Calculated properties

Formula, Symmetry, System, Functional, Mean atomic volume [A^3/atom], measured
InSbTe3, R3m, -, r²SCAN+rVV10, 32.2, -
La2Mo2O9, P1, -, r²SCAN+rVV10, 14.0, -
wurtzite-derived Zn2PN3, -, -, r2SCAN meta-GGA, 10.4, -
LiTi7N8, Pmmm, -, r2SCAN meta-GGA, 9.4, -
Mn7F16, P-1, -, r²SCAN+U, 13.3, -
K2HfO3, P63/mcm, -, r2SCAN meta-GGA, 15.1, -
Zr10Ga3Sb3, P-62m, -, r²SCAN+rVV10, 21.2, -
ZnCN2, R-3m, -, r2SCAN meta-GGA, 10.6, "ZnCN2 (I-42d): volume 13.16 Å³/atom (293 K, diffraction)"
RuNb15N16, Cm, no spin, r2SCAN meta-GGA, 10.7, -
LiBiS2, R-3m, -, r²SCAN+rVV10, 21.2, -
L21 Co2TiAl, -, -, r2SCAN meta-GGA, 12.3, -
NiO, Fm-3m, -, r²SCAN+U+rVV10, 9.1, volume 9.11 Å³/atom (diffraction)